Simulation summary

We ran HSE06 on NaC9H7O7 (space group P-1, triclinic) (remark: doubtful) and found that its mh* (harmonic average over directions) is 2.327 mₑ. We ran PBEsol on A15 V3Au and found that its atomic volume is 13.9 Å³/atom. Experiment gives V3Au (Pm-3m) a volume of 15.57 Å³/atom (diffraction). We ran SevenNet-l3i5 (machine-learned potential) on PbTiAs2O8 (space group C2/m, monoclinic) (biaxial ε∥ = +1.5%, (010) plane) and found that its E_strain is 1.825 meV atom⁻¹ and its average in-plane stress (tensile positive) is 1.302 GPa. When CuPdSn2S6 (space group Cm, monoclinic) is calculated with HSE06, the net magnetization is 0.10 μB/atom. When V3Ru2 (space group P4/mmm) (+1% biaxial strain in the (110) plane) is calculated with MVS, the near-Fermi-level density of states (DOS, window half-width ≈ 0.2 eV) is 1.147 states/eV per atom. We ran r²SCAN on CuIn3As2Se2 (space group P-4m2, tetragonal) and found that its E_f is -0.47 eV/atom. We ran PBEsol on CoIrPt4 (space group Cmmm, orthorhombic) and found that its near-Fermi-level density of states (DOS, window half-width ≈ 0.2 eV) is 1.133 states/eV per atom, its spin polarization near the Fermi level is -18.16 %, its max. atomic spin moment ms is 1.936 μ_B, its magnetocrystalline anisotropy energy (MAE, easy axis positive) is -0.759 meV atom⁻¹, its magnetocrystalline anisotropy constant K (K > 0 for an easy axis) is -8.558 MJ/m³ and its orbital part of the moment on the most strongly magnetic element is 0.025 μ_B. When Al2Hf2O7 (space group C2/m, monoclinic) is calculated with QSGW, the calculated VBM–CBM gap is 6.64 eV. We ran TM on Mn2RuGa (space group P4/mmm, tetragonal) (P = 4 GPa) and found that its calculated VBM–CBM gap is 0.00 eV. When C9H5N (space group P-1, triclinic) (P = 0.5 GPa) is calculated with r2SCAN+D3(BJ) (remark: without LO-TO splitting), the highest optical phonon frequency at Γ is 3216 cm-1. We ran MS-B86bl on CoRh (space group Pnma) and found that its E_f is 0.05 eV/atom. We ran BEEF-vdW on Pt3Ni5 (space group P4/mmm, tetragonal) and found that its atomic volume is 13.0 Å³/atom. When octafluoronaphthalene (C10F8) (ε_[010] = +0.8%, uniaxial) is calculated with HISS (remark: doubtful), the mh* (harmonic average over directions) is 7.244 mₑ. We ran GLLB-SC on K2CdSnI6 (space group R3, rhombohedral) (biaxial ε∥ = -1%, (0001) plane) and found that its electron effective mass is 0.36 mₑ. When Ti5Rh3 (space group Im-3m) is calculated with PET-OMat-S (machine-learned potential), the lowest zone-center optical phonon frequency (negative if imaginary) is 121.5 cm-1. We ran PBEsol on NbRu2 (space group P63/mmc, hexagonal) and found that its near-Fermi-level density of states (DOS, window half-width ≈ 0.4 eV) is 1.008 states/eV per atom.